We ran HLE17 on a neutral Hg interstitial in CdHgZn3Te5 (P1) (30-atom cell) and found that its calculated largest energy gap near the Fermi level is 0.854 eV and its calculated ε(lowest unoccupied) − ε(highest occupied) is 0.854 eV. We ran vdW-DF on a manganese dopant on a hafnium site (MnHf) in scheelite hafnium germanate (site fraction 1/4) and found that its calculated largest energy gap near the Fermi level is 1.220 eV and its calculated ε(lowest unoccupied) − ε(highest occupied) is 1.220 eV. We ran HSE06 hybrid DFT on K2PdF4 (P4/mmm) (remark: doubtful) and found that its calculated largest energy gap near the Fermi level is 3.521 eV. When tetragonal strontium molybdate is calculated with AM05, the calculated largest energy gap near the Fermi level is 3.734 eV and the calculated ε(lowest unoccupied) − ε(highest occupied) is 3.734 eV. When monoclinic MgZn$_{2}$S$_{2}$Se (Cm) is calculated with HISS, the calculated largest energy gap near the Fermi level is 3.718 eV and the calculated ε(lowest unoccupied) − ε(highest occupied) is 3.718 eV. We ran PBEsol+D3 on S substituting for Cl in AgBi2Se3Cl (P21/m) (1 in 4) and found that its calculated largest energy gap near the Fermi level is 0.660 eV and its calculated ε(lowest unoccupied) − ε(highest occupied) is 0.000 eV. We ran GGA-PBEsol on Ag2ZnGeS4 (Pmn21) and found that its calculated largest energy gap near the Fermi level is 0.631 eV and its calculated ε(lowest unoccupied) − ε(highest occupied) is 0.631 eV. Experiment gives Ag2ZnGeS4 (tetragonal, I-42m) a band gap of 2.5 eV. We ran WC on a neutral hydrogen interstitial (H$_{\mathrm{i}}$) in hexagonal KHBr$_{2}$ (P6$_{3}$/mmc) (simulation box of 32 atoms) and found that its calculated largest energy gap near the Fermi level is 4.001 eV and its calculated ε(lowest unoccupied) − ε(highest occupied) is 0.000 eV. We ran HSE12+SOC on monoclinic Pb$_{7}$S$_{3}$Se$_{3}$Te (Cm) and found that its calculated largest energy gap near the Fermi level is 0.343 eV and its calculated ε(lowest unoccupied) − ε(highest occupied) is 0.343 eV. We ran GW (G0W0 from HSE06) on monoclinic Cd$_{3}$ZnSSe$_{3}$ (Pm) and found that its calculated largest energy gap near the Fermi level is 1.772 eV and its calculated ε(lowest unoccupied) − ε(highest occupied) is 1.772 eV. When Al32P20SiAs11 (Cm) is calculated with GGA-PBEsol, the calculated largest energy gap near the Fermi level is 1.446 eV and the calculated ε(lowest unoccupied) − ε(highest occupied) is 0.000 eV. We ran r2SCAN0 on Se substituting for I (site 3 of 4) in I (C2) (1 in 24) (remark: doubtful) and found that its calculated largest energy gap near the Fermi level is 1.719 eV. Measurements on undoped I2 (orthorhombic) find a band gap of 1.3 eV (approximate value). We ran r2SCAN meta-GGA on Te substituting for In in thortveitite-type In2Ge2O7 (C2/m) (1 in 8) and found that its calculated largest energy gap near the Fermi level is 2.477 eV and its calculated ε(lowest unoccupied) − ε(highest occupied) is 0.000 eV. When undoped In2Ge2O7 (C2/m) is measured, the band gap is 4.43 eV. When a zinc dopant on a silicon site (ZnSi) in hexagonal silica (SiO$_{2}$) (P6$_{3}$22) (site fraction 1/12) is calculated with HSE06 hybrid DFT, the calculated largest energy gap near the Fermi level is 5.328 eV, the calculated ε(lowest unoccupied) − ε(highest occupied) is 1.049 eV, the net spin magnetisation per cell is 2 μB and the max. atomic spin moment m$_{s}$ is 0.486 μB. Experimentally, undoped SiO2 (amorphous, fused silica) has a band gap of 9.0 eV (298 K). We ran r2SCAN+D3(BJ) on a germanium dopant on a bismuth site (GeBi) (site 2 of 2) in triclinic Y$_{3}$BiO$_{7}$ (P-1) (site fraction 1/4) and found that its calculated largest energy gap near the Fermi level is 2.041 eV and its calculated ε(lowest unoccupied) − ε(highest occupied) is 0.095 eV. When a tungsten dopant on a niobium site (WNb) (8-fold site) in orthorhombic sodium triniobate (NaNb$_{3}$O$_{8}$) (Ibam) (site fraction 1/6) is calculated with HSE06 hybrid DFT, the calculated largest energy gap near the Fermi level is 2.589 eV, the calculated ε(lowest unoccupied) − ε(highest occupied) is 1.222 eV, the net spin magnetisation per cell is 1 μB and the max. atomic spin moment m$_{s}$ is 0.735 μB. We ran DD-RSH-CAM on tetragonal YAlN$_{2}$ (P-4m2) and found that its calculated largest energy gap near the Fermi level is 2.348 eV and its calculated ε(lowest unoccupied) − ε(highest occupied) is 2.348 eV. We ran GW (G0W0 from r2SCAN) on kesterite-type copper zinc germanium sulfide and found that its calculated largest energy gap near the Fermi level is 1.365 eV and its calculated ε(lowest unoccupied) − ε(highest occupied) is 1.365 eV. In experiments on it, the band gap is 2.11 eV (10 K, optical transmission). When an iodine dopant on a sulfur site (IS) (site 1 of 2) in rhombohedral ScBi$_{3}$S$_{6}$ (R-3) (x_I = 4.17%) is calculated with r2SCAN meta-GGA, the calculated largest energy gap near the Fermi level is 1.747 eV and the calculated ε(lowest unoccupied) − ε(highest occupied) is 0.000 eV. We ran HSE06 hybrid DFT on Pd substituting for Mg in Mg2C (Fm-3m) (6.25% Pd) and found that its calculated largest energy gap near the Fermi level is 0.981 eV, its calculated ε(lowest unoccupied) − ε(highest occupied) is 0.000 eV, its net spin magnetisation per cell is 2 μB and its max. atomic spin moment m$_{s}$ is 0.432 μB. When monoclinic Rb$_{2}$ThCl$_{2}$I$_{4}$ (C2/m) is calculated with r2SCAN meta-GGA, the calculated largest energy gap near the Fermi level is 3.695 eV and the calculated ε(lowest unoccupied) − ε(highest occupied) is 3.695 eV. When a mercury dopant on a cadmium site (HgCd) in orthorhombic Li$_{2}$CdGeO$_{4}$ (Pmn2$_{1}$) (site fraction 1/4) is calculated with HSE06 hybrid DFT, the calculated largest energy gap near the Fermi level is 3.554 eV and the calculated ε(lowest unoccupied) − ε(highest occupied) is 3.554 eV. We ran PBE0-1/3 on orthorhombic SnSSe (I2$_{1}$2$_{1}$2$_{1}$) and found that its calculated largest energy gap near the Fermi level is 3.921 eV and its calculated ε(lowest unoccupied) − ε(highest occupied) is 3.921 eV. Experiment gives SnSSe (alloy, P-3m1) a band gap of 1.59 eV (nanostructure, diffuse reflectance). When a calcium dopant on a strontium site (CaSr) in tetragonal BaSrAg$_{2}$Te$_{2}$F$_{2}$ (P4mm) (site fraction 1/4) is calculated with HSE06 hybrid DFT, the calculated largest energy gap near the Fermi level is 2.260 eV and the calculated ε(lowest unoccupied) − ε(highest occupied) is 2.260 eV.